DFT results

Within r2SCAN+D4, orthorhombic CNBr (Pmmn, no. 59) is found to have a density of 2.66 g/cm³ and an energy above competing phases of 525 meV/atom. Measurements on it find a density of 2.01 g/cm³ (291 K).
Within r2SCAN+U, orthorhombic VFe<sub>2</sub>O<sub>5</sub> (Cmc2<sub>1</sub>, no. 36) is found to have a largest atomic moment of 3.91 μB, a magnetisation of 0.00 T and a lead of parallel spins over the best other order of -98 meV per magnetic atom.
trigonal WTl<sub>2</sub>O<sub>4</sub> (P-3m1, no. 164) was studied in HSE06, where its theoretical band gap equals 4.02 eV.
Within PBEsol, harmonic, cubic NaKRbSb (F-43m, no. 216) (element: Na) is found to have a root-mean-square displacement of Na along one axis at 298 K by PBEsol of 0.212 Å.
Within r2SCAN, orthorhombic Cu<sub>2</sub>BaSe<sub>2</sub> (Pnma, no. 62) is found to have an energy of formation of -1.05 eV/atom.
cubic Ag<sub>3</sub>CuMg<sub>2</sub>Gd<sub>2</sub> (Pn-3m, no. 224) was studied in PBE, where its largest atomic moment equals 7.05 μB, its magnetisation equals 1.02 T, its size of the spin polarisation at Fermi level equals 1 % and its lead of parallel spins over the best other order equals 4 meV per magnetic atom.
monoclinic Ag<sub>3</sub>SbS<sub>4</sub> (Cc, no. 9) was studied in r2SCAN, where its net moment equals 0.00 μB/atom.
Within PBE, tetragonal FeRb<sub>2</sub>F<sub>6</sub> (I4/mmm, no. 139) is found to have a largest atomic moment of 1.59 μB, a magnetisation of 0.14 T and a lead of parallel spins over the best other order of 0.0 meV per magnetic atom.
Cs2CuNbSe4 (Fddd) was studied in PBE, where its volume equals 35.6 Å³/atom. When Cs2CuNbSe4 (Fddd) is measured, the volume is 33.39 Å³/atom (293 K, diffraction).
Within r2SCAN+rVV10, monoclinic Ti<sub>3</sub>Na<sub>2</sub>O<sub>7</sub> (P2<sub>1</sub>/m, no. 11) is found to have a net moment of 0.00 μB/atom.
Within PBE, SrAu2O2 (I41/amd) is found to have an energy of formation of -1.10 eV/atom.
cubic Cu<sub>6</sub>Ni<sub>16</sub>Si<sub>7</sub> (Fm-3m, no. 225) (spin polarisation off) was studied in r2SCAN, where its energy of formation equals -0.33 eV/atom.
tetragonal HgLi<sub>2</sub>O<sub>2</sub> (I4/mmm, no. 139) was studied in r2SCAN, where its volume equals 14.0 Å³/atom.
Within r2SCAN, orthorhombic Mo<sub>3</sub>B<sub>2</sub>C (Cmmm, no. 65) is found to have a volume of 10.4 Å³/atom.
Within r2SCAN, Li₈GdAg (P4mm) is found to have a largest atomic moment of 7.38 μB, a magnetisation of 0.00 T, a size of the spin polarisation at Fermi level of 0.0 % and a lead of parallel spins over the best other order of -19 meV per magnetic atom.
Within r2SCAN, tetragonal TcTaTi (P4mm, no. 99) is found to have an energy of formation of -0.38 eV/atom.